## A15 Nb₃Sn
GGA-PBEsol results
elastic constant C33: 232 GPa
elastic constant C44: 33.8 GPa
elastic constant C66: 33.8 GPa
experiment: C44 = 39.6 GPa (single crystal, 300 K, 24.5 at.% Sn, ultrasonic)

## α-Zr in P63/mmc
r2SCANh results
elastic constant C33: 174 GPa
elastic constant C44: 43.6 GPa
elastic constant C66: 51.0 GPa
experiment: C33 = 164.9 GPa (α, hcp, single crystal, 292.85 K, adiabatic), C44 = 32.07 GPa (single crystal, 300 K), C66 = 43.2 GPa (α, single crystal, 73 K)